{"compound": "YW4B", "space_group": "#8", "method": "r²SCAN", "E_f [eV/atom]": -0.10}
{"compound": "Mg3TaO5", "space_group": "#1", "method": "r²SCAN", "E_f [eV/atom]": -2.92}
{"compound": "Mg2ZnP2", "space_group": "#156", "method": "r²SCAN", "E_f [eV/atom]": -0.64}
{"compound": "Y3GaO6", "space_group": "R-3", "system": "no spin", "method": "r2SCAN+U", "E_f [eV/atom]": -3.49}
{"compound": "Zr3Se5", "space_group": "#2", "system": "non-spin-polarized", "method": "r2SCAN+rVV10", "E_f [eV/atom]": -1.57}
{"compound": "Ca2Sn", "space_group": "P4/nmm", "method": "r²SCAN", "E_f [eV/atom]": -0.67}
{"compound": "ScTi4P5", "space_group": "#194", "method": "r2SCAN+rVV10", "E_f [eV/atom]": -1.39}
{"compound": "Fe9O11(OH)4Br", "space_group": "#1", "method": "r2SCAN+U+rVV10", "E_f [eV/atom]": -1.49}
{"compound": "hR3-calcium disilicide", "method": "r2SCAN+rVV10", "E_f [eV/atom]": -0.44, "observed": "CaSi2 (6-layer polytype, R-3m): formation enthalpy -113.4 kJ/mol, or -0.3918 eV/atom (powder, 298 K, Knudsen effusion mass spectrometry and microbalance)"}
{"compound": "HfGeS3", "space_group": "#62", "method": "vdW-DF-cx", "E_f [eV/atom]": -1.11}
{"compound": "anatase titanium dioxide", "method": "r2SCAN+U", "E_f [eV/atom]": -3.30, "observed": "formation enthalpy -939.7 kJ/mol (anatase, 298 K)"}
{"compound": "Zn2Sc2O5", "space_group": "#4", "method": "r²SCAN", "E_f [eV/atom]": -2.82}
{"compound": "Ag2IrWO6", "space_group": "R-3", "method": "r²SCAN", "E_f [eV/atom]": -1.14}
{"compound": "CoNi3", "space_group": "#194", "method": "PBEsol", "E_f [eV/atom]": 0.02}
{"compound": "ScIrSbTe5", "space_group": "C2/m", "method": "r2SCAN+rVV10", "E_f [eV/atom]": -0.55}
{"compound": "LiNb2VRh4Sb3Te", "space_group": "#111", "method": "r²SCAN", "E_f [eV/atom]": -0.61}
{"compound": "Y2ZnNiSe5", "space_group": "P1", "method": "r2SCAN+rVV10", "E_f [eV/atom]": -1.42}
{"compound": "CuHfTaTe5", "space_group": "#11", "system": "non-spin-polarized", "method": "r2SCAN+rVV10", "E_f [eV/atom]": -0.53}
{"compound": "Al4As2Se3", "space_group": "#8", "method": "r2SCAN+rVV10", "E_f [eV/atom]": -0.82}
{"compound": "Mn3Ru2O10", "space_group": "P42/mnm", "method": "r2SCAN+U", "E_f [eV/atom]": -1.63}
{"compound": "La2TiWS6", "space_group": "#11", "method": "r2SCAN+rVV10", "E_f [eV/atom]": -1.82}
{"compound": "CaTiSe2", "space_group": "#2", "method": "r²SCAN", "E_f [eV/atom]": -1.71}
{"compound": "ZrPdB", "space_group": "P321", "method": "r²SCAN", "E_f [eV/atom]": -0.89}
{"compound": "W2RhZn", "space_group": "P4/nmm", "method": "r²SCAN", "E_f [eV/atom]": -0.07}